Computed values

AuGa5Te8 (space group P-42m) by r²SCAN+rVV10 -> volume 30.5 Å³ per atom
Si2CS2 (space group I-4m2) by HSE06+D3 -> volume 15.7 Å³ per atom
BaHg3Po4 (space group I-42m) by r²SCAN+rVV10 -> volume 36.1 Å³ per atom
Ti3Be2C4 (space group R-3m) by r²SCAN -> volume 9.0 Å³ per atom
NbNi2Zn (space group P6_3/mmc) by r²SCAN -> volume 13.3 Å³ per atom
Y4AsTe3 (space group Pm-3m) by r²SCAN+rVV10 -> volume 27.8 Å³ per atom
cubic strontium molybdate(IV) by r²SCAN -> volume 12.7 Å³ per atom
K2HfReO6 (space group P-6m2) by r²SCAN+rVV10 -> volume 14.0 Å³ per atom
Al2TeO6 (space group P4_2/mnm) by r²SCAN -> volume 9.6 Å³ per atom
ScTiPd6 (space group Fm-3m) by r²SCAN -> volume 15.2 Å³ per atom
Mg4Cu15Ag5CdZn15 (space group R-3m) by r²SCAN -> volume 13.9 Å³ per atom
YZr2Pt3Sb3Te (space group Cc) by r²SCAN -> volume 21.9 Å³ per atom
Y2Ag7O2Br7Cl2 (space group I4/mmm) by r²SCAN -> volume 22.4 Å³ per atom
K6CdTl6Pb6 (space group R-3) by r²SCAN -> volume 36.5 Å³ per atom
PZT 50/50 (Pb2ZrTiO6) (space group P4mm) by r²SCAN -> volume 13.8 Å³ per atom
CoBO3 (space group R-3c) by r²SCAN+U+rVV10 -> volume 7.8 Å³ per atom
Ba6ZrO8 (space group Fm-3m) by r²SCAN -> volume 20.9 Å³ per atom
Co20Os2ZnB6 (space group Fm-3m) by revTPSS -> volume 9.5 Å³ per atom
LaMo6S8 (space group R-3) by r²SCAN -> volume 18.8 Å³ per atom
WSeS (space group P-3m1) by r²SCAN+rVV10 -> volume 19.4 Å³ per atom
In2HfO5 (space group Pnma) by r²SCAN -> volume 12.8 Å³ per atom
SrZnSiS4 (space group P31) by r²SCAN+rVV10 -> volume 22.7 Å³ per atom
magnesium orthogermanate (Mg2GeO4) (space group I-42d) by r²SCAN -> volume 12.1 Å³ per atom [expt.: Mg2GeO4 (Fd-3m): volume 10.01 Å³/atom (diffraction)]
orthorhombic perovskite rubidium niobate by r²SCAN -> volume 13.8 Å³ per atom [expt.: volume 13.63 Å³/atom (300 K, diffraction)]